crystal; symmetry; system; expt.; method; remark; average volume per atom [A^3/atom]
CdSnSeTe; P3m1, #156; -; -; PBE; -; 35
AlCu; R3̄m, #166; -; AlCu (C2/m): volume 14.03 Å³/atom (diffraction); PBE; -; 14
Sc₂LuAlO₆; P6̄m2, #187; -1.5% uniaxial strain along [0001]; -; PET-OMat-S (machine-learned potential); -; 12
hexagonal iron telluride; -; +0.5% uniaxial strain along [0001]; unstrained FeTe (P63/mmc): volume 17.67 Å³/atom (diffraction); MACE-MPA-0 (machine-learned potential); -; 19
Ga₄Al₃As₇; R3m, #160; R3m order with 14% unlike pairs; -; PBEsol; -; 23
SnGeS₃Se; P3m1, #156; -; -; PBE+D3(BJ); -; 22
CoAuSe₄; P2₁/c, #14; -2% biaxial strain in the (001) plane; -; PBE; -; 19
Ta6VSiC4; P-6m2; -; -; PBEsol; -; 13
Al₄GaB₇N₁₂; P3m1, #156; -; -; r²SCAN; -; 8
MgZnO₂; R3̄m, #166; -; -; rev-vdW-DF2; -; 12
defect chalcopyrite HgIn2Te4; I-4; -; volume 33.81 Å³/atom (diffraction); r²SCAN; -; 36
TiSeS; Imma; -; -; PBE; -; 21
CaPbHfTiO₆; I4̄, #82; -; -; PET-MAD-S 1.6+D3(BJ) (machine-learned potential); -; 12
HT-clinoenstatite magnesium metasilicate; -; +0.5% biaxial strain in the (010) plane; unstrained MgSiO3 (Pbca): volume 10.41 Å³/atom (diffraction); PBE; -; 11
indium monosulfide; P6₃/mmc, #194; started as P63/mmc; InS (Pnnm): volume 23.29 Å³/atom (diffraction); PBE+D3(BJ); -; 26
C49 zirconium disilicide; -; -; volume 16.71 Å³/atom (diffraction); PBEsol; -; 16
Nb₂Mo₂CN₃; P3m1, #156; -; -; rev-vdW-DF2; -; 11
ScMn₄Ni₅Sn₅; R3m, #160; -; -; PBE; -; 17
Pd₄Se₃S₅; R3, #146; -; -; PET-OMAD-S (machine-learned potential); -; 18
Pr5Co2Sb; I4/mcm; -; -; PBE; -; 27
SrGaSn; P63/mmc; -; volume 27.91 Å³/atom (diffraction); PBEsol; -; 27
cubic perovskite barium titanate; -; +1% biaxial strain in the (111) plane; unstrained BaTiO3 (Pm-3m): volume 12.86 Å³/atom (diffraction); rigid-ion Morse (force field); -; 13
rocksalt zinc selenide; -; -; ZnSe (F-43m): volume 22.76 Å³/atom (diffraction); r²SCAN; -; 19
TiCoBi; F4̄3m, #216; -; -; PBEsol; -; 18
TaVH; Cm, #8; -1% biaxial strain in the (001) plane; -; PBEsol; -; 11
FeSnVO6; P42nm; -; -; PBE+U; -; 11
In₂GaP₃; P3m1, #156; +1.5% biaxial strain in the (0001) plane; -; GFN1-xTB (tight binding); -; 25
SrBa₂F₆; P3̄m1, #164; -; -; PBE; -; 20
In₂TeP; Imma, #74; -; -; r²SCAN+D3(BJ); -; 27
InGa₅P₅As; P3m1, #156; +2% uniaxial strain along [0001]; -; GFN1-xTB (tight binding); -; 23
CuFeOS; P3m1, #156; -; CuFeOS (P4/nmm): volume 15.78 Å³/atom (296 K, diffraction); PBE; not the ground state; 15
Sc₃Ga₂N₅; C2/m, #12; -0.75% biaxial strain in the (001) plane; -; PBEsol; -; 10